First-principles data

Compound	Space group	lab value	Method	E_f [eV/atom]
tetragonal Ca2Ni6P5	I4/mmm	-	r2SCAN	-0.82
rhombohedral Sr2RuIrO6	R-3	-	r2SCAN	-1.93
triclinic C6H10MnN8O	P-1	-	r²SCAN+rVV10	-0.10
monoclinic RbPO3	P21/c	formation enthalpy -1237 kJ/mol (298.15 K, National Bureau of Standards evaluation of decomposition pressures)	r2SCAN	-2.45